Computed values

rhombohedral Bi2Te3 (R-3m, #166) was studied in r2SCAN+D3, where its exfoliation energy equals 19.8 meV Å⁻².
orthorhombic Al2Zn3La3 (Cmcm, #63) was studied in r2SCAN, where its calculated VBM–CBM gap equals 0.00 eV.
an orthorhombic Ga5Co6Fe(010) slab (Cmmm, #65) was studied in r2SCAN, where its surface energy per unit area equals 1.46 J m-2.
In the lab, VLi2SiO5 (P4/nmm) shows a volume of 9.98 Å³/atom (293 K, diffraction). natisite-type VLi2SiO5 was studied in r2SCANh, where its atomic volume equals 9.9 A^3/atom.
monoclinic LaSb3O9 (P2_1/m, #11) was studied in r2SCAN, where its self-trapped hole (STH) binding energy equals 0.991 eV and its ε_STH − ε_VBM equals 2.08 eV.
Experimentally, MnCO3 (R-3c) has a density of 3.7 g/cm³ (hexagonal, 298 K). Within HSE06, rhodochrosite (MnCO3) is found to have a calculated smallest direct gap of 5.66 eV, a D_calc of 3.68 g/cm3 and a formation energy ΔE_cp relative to the most competing phases of -159 meV per atom.
orthorhombic MnZrAs (Pnma, #62) was studied in r2SCAN+rVV10, where its shear elastic modulus equals 75 GPa and its E-modulus equals 186 GPa.
Within HSE06, tetragonal Ag7Ba8NaTe8F8 (I-4m2, #119) is found to have a calculated VBM–CBM gap of 2.59 eV.
The (102) surface of La16RhSi11 (P-4) was studied in r2SCAN, where its surface energy per unit area equals 1.01 J m-2.
Within G0W0@r2SCAN (with r2SCAN's spin-orbit coupling added), monoclinic CdAg2SiTe2Se2 (C2, #5) is found to have a minimum vertical band gap from one-shot GW with spin-orbit coupling of 1.31 eV and a calculated G0W0+SOC direct–fundamental gap difference of 0.00 eV.
Within r2SCAN, monoclinic Y5Ge2O12 (C2/m, #12) is found to have a D_calc of 5.38 g/cm3, a formation energy ΔE_cp relative to the most competing phases of 36 meV per atom, a cohesion energy of 6.44 eV/atom and a total density of states (TDOS) at E_F of 0.44 per eV per atom.
Within G0W0@r2SCAN, tetragonal BaSeO4 (I4_1/a, #88) is found to have a calculated electronic energy gap E_g in the G0W0 approximation of 7.29 eV.
Within the study of a defect (r2SCAN, against HSE06's band edges), the hydrogen interstitial (H_i) in triclinic ordered Ga1.5Al0.5O3 (P-1, #2) is found to have a formation energy of the defect with the Fermi level at mid-gap, under growth conditions that favour it of 0.26 eV.
tetragonal Ga5FeSc (P4/mmm, #123) was studied in r2SCAN, where its bulk elastic modulus equals 92 GPa.
Within r2SCAN with spin-orbit coupling, orthorhombic Ga2BaSe4 (Cccm, #66) is found to have a Rashba-like share of the spin pattern at the bottom of the conduction band (r2SCAN meta-GGA) of 0.00 % and a r2SCAN VBM valley splitting of 0.000 meV.
In experiments on CdCO3 (R-3c), the density is 5.0265 g/cm³ (calcite type (otavite), 299 K, X-ray diffraction). otavite (CdCO3) (R-3c) was studied in r2SCAN+rVV10, where its D_calc equals 5.05 g/cm3, its formation energy ΔE_cp relative to the most competing phases equals -190 meV per atom and its cohesion energy equals 5.04 eV/atom.
Measurements on Os (P63/mmc) find a cohesive energy of 788.3 kJ/mol (enthalpy of atomisation). Measurements on Os (hcp, P63/mmc) find a density of 22.59 g/cm³ (298 K). face-centered cubic Os was studied in r2SCAN, where its D_calc equals 22.45 g/cm3, its formation energy ΔE_cp relative to the most competing phases equals 156 meV per atom, its cohesion energy equals 7.96 eV/atom and its total density of states (TDOS) at E_F equals 0.75 per eV per atom.
BaGa3Sn (I4mm) was studied in r2SCAN+rVV10, where its bulk elastic modulus equals 52 GPa.
Within r2SCAN, orthorhombic Mg2Si5N8 (Pmn2_1, #31) is found to have a net magnetization of 0.00 μB/atom.
tetragonal SnAl2Te (I-42d, #122) was studied in r2SCAN+rVV10, where its shear elastic modulus equals 26 GPa and its E-modulus equals 66 GPa.
Within the study of a defect (r2SCAN, along one configuration coordinate), germanium-site aluminum (Al_Ge) in monoclinic Cu2GeO3 (Cc, #9) is found to have a FWHM of the defect emission band at 300 K of 0.28 eV and a total Huang-Rhys (HR) factor of the defect centre of 4.6.
Within r2SCAN, rhombohedral Ir3Ce (R-3m, #166) is found to have a ΔE_f of -0.66 eV/atom.
The (110) surface of NdAlGe (I41md) was studied in r2SCAN, where its workfunction equals 3.82 eV.
Within r2SCAN, MnFe7 (I4/mmm) is found to have a D_calc of 7.59 g/cm3, a formation energy ΔE_cp relative to the most competing phases of 59 meV per atom, a cohesion energy of 4.43 eV/atom and a total density of states (TDOS) at E_F of 0.66 per eV per atom.